Simulation summary

[DFT (PBE)] TiGeSi (001) surface (space group C2/c, No. 15), 4.4 Å thick film: DOS near EF (about ±0.2 eV) = 0.721 states/eV per atom
[DFT (PBEsol)] alpha-quartz SiO2 (space group P3221), (0001) surface, 7.3 Å film: theoretical direct gap Eg,dir = 3.609 eV; vs expt.: bulk SiO2 (P42/mnm): optical gap = 8.75 eV (single crystal, 290 K, optical absorption threshold)
[DFT (PBEsol)] ordered In₂Te₂.₅S₀.₅ (space group Cm, No. 8), neutral H in an interstitial position (Hᵢ), 30-atom supercell, referenced to the pure elements (remark: doubtful): formation enthalpy = 0.15 eV
[DFT (PBEsol)] RhRu (space group R3̄m, No. 166), neutral O in an interstitial position (Oᵢ), periodic cell with 32 atoms: largest displacement of a host atom = 0.175 Å